crystal  space group  system  method  remark  result  expt.
cubic Nb2OsTc  #225  -  r2SCAN  -  net spin moment 0.00 μB/atom  -
Co3PdN  Pm-3m  (100) surface  r2SCAN  -  E_surf 1.97 J m-2  -
cubic CrErF6  #225  -  r2SCAN  4f moments left out; the magnetic order is undecided  net spin moment 0.38 μB/atom  -
hexagonal CrS (10-12) surface  #194  -  r2SCAN  -  work function Φ 4.29 eV  -
orthorhombic Ca3Ni2O7  #36  -  r2SCAN  -  crystallographic density Dx 4.48 g cm⁻³; formation energy ΔEcp relative to the most competing phases 61 meV atom⁻¹; cohesive energy of the solid 5.03 eV per atom  -
Cd4ZnSe5  R3m  -  HSE06+D3  -  K_HSE06 58 GPa; G_HSE06 17 GPa; Young's modulus calculated with HSE06 46 GPa; average acoustic velocity 1.942 km/s; minimum single-crystal shear modulus G_min 9.4 GPa  -
orthorhombic B3FeMn (170) surface  #63  -  r2SCAN  -  E_surf 1.89 J m-2  -
wurtzite-derived GeMgN2  -  -  HSE06  -  calculated energy band gap 4.15 eV  GeMgN2 (Pna21): band gap 4.28 eV (film, optical transmittance)
tetragonal Al2GeTe  #122  -  r2SCAN  -  heat of formation -0.27 eV per atom  -
K3Mn2F7  I4/mmm  -  r²SCAN+U  -  crystallographic density Dx 3.17 g cm⁻³; formation energy ΔEcp relative to the most competing phases 0 meV atom⁻¹  -
monoclinic BiS6Sb3  #11  -  r²SCAN+rVV10  -  crystallographic density Dx 5.14 g cm⁻³; formation energy ΔEcp relative to the most competing phases 2 meV atom⁻¹; cohesive energy of the solid 3.29 eV per atom  -
triclinic C11H15BF2  #2  -  G0W0 with the Bethe-Salpeter equation (from r²SCAN)  -  lowest direct exciton energy (G0W0+BSE) 4.44 eV; calculated binding energy of the exciton associated with the optical gap 1.68 eV; lowest singlet exciton binding energy based on G0W0 quasiparticle energies 1.68 eV  -
monoclinic Cl2GeI2 (30-2) surface  #15  -  r²SCAN+rVV10  perhaps lowered by a distortion  E_surf 0.10 J m-2  -
ScIn3S6  R3  -  r²SCANh  -  heat of formation -1.12 eV per atom  -
CoRh2O4  Fd-3m  -  r2SCAN  -  net spin moment 0.00 μB/atom  -
LiCu3Si  R3m  -  the RPA on formation and cohesion (on r²SCAN's orbitals)  -  formation energy in the random phase approximation -0.109 eV per atom; RPA cohesive energy 3.24 eV per atom  -
CdPo  F-43m  -  r²SCAN+rVV10  -  modulus of rigidity 11 GPa; Young's modulus (Y) 30 GPa  -
hexagonal Lu3Y  #194  -  r2SCAN  -  B0 46 GPa  -
Zr5Rh  Cmcm  (112) surface  r2SCAN  -  E_surf 1.77 J m-2  -
PF5  P63/mmc  -  rev-vdW-DF2  -  heat of formation -2.62 eV per atom  -
Ba4Ta4O11  P4/mmm  (001) surface  r2SCAN  -  E_surf 1.13 J m-2  -
Li3Co2FeO6  C2/m  -  r²SCAN+U  -  modulus of rigidity 99 GPa; Young's modulus (Y) 246 GPa  -
tetragonal CdMn3Pd12  #123  -  r2SCAN  -  heat of formation -0.34 eV per atom  -
rhombohedral FTi  #166  -  r²SCAN+rVV10  -  heat of formation -2.52 eV per atom  -
tetragonal CuO2SeSr2  #123  -  the RPA on formation and cohesion (on r²SCAN's orbitals)  -  RPA cohesive energy 4.34 eV per atom; formation energy in the random phase approximation -2.078 eV per atom  -
orthorhombic Rb5Se4Tl  #59  -  r²SCAN+rVV10  -  net spin moment 0.00 μB/atom  -
tetragonal ordered ZnTe0.2Se0.8  #119  -  the RPA on formation and cohesion (on r²SCAN's orbitals)  -  RPA cohesive energy 2.55 eV per atom; formation energy in the random phase approximation -0.83 eV per atom  -
tetragonal Co2La2O3Se2  #139  -  HSE06  -  calculated lowest direct bandgap 3.00 eV  -
rosiaite-type O6Sb2Sr  -  -  r²SCANh  -  average volume per atom 14.4 Å^3/atom  volume 14.35 Å³/atom (294 K, diffraction)
orthorhombic CuMg3Rh2  #65  compare: elements  LDA  -  band gap calculated within the local density approximation 0.00 eV  -
trigonal Cu2MgSe2  #164  -  r2SCAN  -  net spin moment 0.00 μB/atom  -
triclinic Mg6Ni (122) surface  #2  non-spin-polarized  r2SCAN  -  E_surf 0.84 J m-2  -